Compound & Space group & Case & Functional & Average volume per atom [Å^3/atom] & measured \\
\hline
Mo4GaTe4Se4 & #216 & +0.75% equibiaxial strain in (001) & PET-OMat-S (machine-learned potential) & 24.0 & unstrained Mo4GaTe4Se4 (F-43m): volume = 23.03 Å³/atom (diffraction) \\
Pb3Hg2S4Te & #160 & external pressure of 2 GPa & DFT-PBEsol & 24.0 & - \\